* infinite-layer CuSrO2 [P4/mmm], +1.5% uniaxial deformation along [100]: PET-OMAD-S (machine-learned potential) total energy per atom referenced to zero strain 1.648 meV/atom, longitudinal stress in uniaxial tension (+) or compression (−) 2.691 GPa
* PbNiIrCd [F-43m]: LDA cell volume per atom 16.0 Å3/atom
* Ba2GeO4 [I4/mmm]: PBEsol static εr 27.0
* InCdPSe [R3m]: r2SCAN+D3(BJ)-ATM cell volume per atom 26.9 Å3/atom
* AuGeSb [P213]: r2SCAN cell volume per atom 22.3 Å3/atom
* hexagonal diamond Si [P63/mmc], +3% [1-100]/[0001] shear strain: HLE16 calculated minimum direct energy gap 1.472 eV; vs observed: unstrained Si (crystalline silicon, Fd-3m): smallest direct gap 3.35 eV (E0' transition)
* chalcopyrite SnCdSb2, under biaxial strain of -2.4% in the (100) plane: PBEsol total energy per atom referenced to zero strain 7.051 meV/atom, mean in-plane stress σ∥ (positive = tensile) -1.391 GPa
* GaTa2B [R3m]: HSE06 lowest optical-branch frequency at the BZ center (negative for an imaginary mode) 107.8 cm^-1
* Sc3AsS2Se4 [Cm], +1.5% uniaxial strain along [010]: LDA total energy per atom referenced to zero strain 1.626 meV/atom, longitudinal stress in uniaxial tension (+) or compression (−) 1.618 GPa
* Al3Fe5 [Im-3m]: OFR2 density of states N(E) averaged over approximately EF ± 0.2 eV 0.948 states/eV per atom, spin polarization near EF -49.08 %, maximum site-projected spin moment 2.165 Bohr magnetons
* GaYF6 [R-3]: HSE06 calculated E_gap 9.23 eV
* N [C2221]: MACE-MPA-0+D3(BJ) (machine-learned potential) (remark: without LO-TO splitting) highest-frequency Γ mode without LO–TO splitting 2428 cm^-1; vs observed: N2 (Pa-3): highest zone-centre phonon 2328 cm⁻¹ (Raman)